How well do first-principles methods describe C6H6O6U (Pnnm)?

### Volume
| source | value | notes |
|---|---|---|
| r2SCAN+rVV10 | 11.16 Å³/atom | calculated |
| experiment | 12.02 Å³/atom | 300 K, diffraction |